Simulation summary

Formula  Symmetry  System  Theory  Remark  Result  expt.
alpha-quartz germanium oxide  No. 152  -  OFR2  -  volume 13 Å^3/atom  volume = 13.54 Å³/atom (298 K, diffraction)
VMoN2 (11-20) surface  No. 187  film 7.0 angstroms in thickness  HSE06  -  calculated bandgap energy 0.0 eV  -
Ti2RuAu  No. 123  -  PET-OMat-S (machine-learned potential)  -  compression modulus 165 GPa  -
Sc5Si2Te  No. 69  neutral Si-on-Te antisite defect, 32-atom supercell, referenced to the pure elements  PBEsol  -  energy of formation 0.7 eV  -
stillwellite-type lead borophosphate  -  neutral P self-interstitial, 24-atom supercell, referenced to the pure elements  MACE-MPA-0 (machine-learned potential)  -  energy of formation 3.6 eV  -
RbMnP  P4/nmm  -  PBEsol  doubtful: the run may have ended in a false, metastable or unconverged electronic or spin state  lattice constant a 3.771 angstrom  a = 4.284 Å (292 K, neutron powder diffraction)
Ni5Ge (110) surface  No. 67  film 6.0 angstroms in thickness  r2SCAN  -  average DOS within approximately ±0.2 eV of the Fermi level 1.099 states/eV per atom; spin polarization P close to the Fermi level -57.46 %; max. atomic spin moment m_s 0.818 μB  -
DyCu4Al8  C2/m  Pd substituting for Cu, 1 in 8  PBEsol  -  average DOS within approximately ±0.4 eV of the Fermi level 0.573 states/eV per atom; spin polarization P close to the Fermi level -57.08 %; total magnetization of the cell 9.093 μB; max. atomic spin moment m_s 4.571 μB  -